DFT results

MnHg₃OF₆ in P6₃mc, #186 by r2SCAN -> largest local magnetic moment (spin contribution) 4.560 Bohr magnetons
Na₂Fe₂Nb₄O₁₃ in C2/m, #12 by PBE+U -> largest local magnetic moment (spin contribution) 3.730 Bohr magnetons
SrCaTiMnO₆ in Pmmm, #47 by r2SCAN -> largest local magnetic moment (spin contribution) 2.694 Bohr magnetons
MgCoO₂ in Pmc2₁, #26 by PBEsol -> largest local magnetic moment (spin contribution) 2.289 Bohr magnetons
Ni2AlO4 in I41/amd by HSEsol (remark: not the ground state) -> largest local magnetic moment (spin contribution) 1.454 Bohr magnetons
CrVO4-type PVO₄, ferromagnetically ordered by HSE06 -> largest local magnetic moment (spin contribution) 1.887 Bohr magnetons [measured: PVO4 (Cmcm): ordered moment 0.8 μB (for V, 2 K, neutron powder diffraction)]
Ca3Fe2O5 in Immm by PBE+U -> largest local magnetic moment (spin contribution) 3.670 Bohr magnetons
LiCoInF₆ in P321, #150 by r2SCAN -> largest local magnetic moment (spin contribution) 2.780 Bohr magnetons
La₂TiFeO₆ in R-3, #148, +2% biaxial strain parallel to (0001) by MS2 -> largest local magnetic moment (spin contribution) 3.569 Bohr magnetons
CuAlCr4S8 in F-43m, at 6 GPa by TASK -> largest local magnetic moment (spin contribution) 3.015 Bohr magnetons [measured: CuAlCr4S8 (F-43m) at ambient pressure: ordered moment 2.2 μB (for Cr, 2 K, powder neutron diffraction)]
alpha-Cr₂O₃ by LAK -> largest local magnetic moment (spin contribution) 2.770 Bohr magnetons [measured: ordered moment 2.8 μB (for Cr, 4.2 K)]
spinel FeCr2S4 in Fd-3m by r2SCAN (remark: not the ground state) -> largest local magnetic moment (spin contribution) 3.412 Bohr magnetons [measured: ordered moment 4.2 μB (powder, for Fe, neutron diffraction)]
ilmenite-type MnSnO₃ in R-3, #148, at 12 GPa by PBE0 -> largest local magnetic moment (spin contribution) 4.550 Bohr magnetons
CrN in I4/mmm, #139, (001) in-plane biaxial strain of +1%, no out-of-plane cell relaxation by LDA -> largest local magnetic moment (spin contribution) 2.089 Bohr magnetons [measured: unstrained CrN (NaCl type): ordered moment 2.4 μB (for Cr, low temperature, neutron diffraction)]
Sc2V3InO9 in P63cm by r2SCAN -> largest local magnetic moment (spin contribution) 1.750 Bohr magnetons
Li₂Mn₃GaO₆ in C2, #5 by r2SCAN -> largest local magnetic moment (spin contribution) 4.480 Bohr magnetons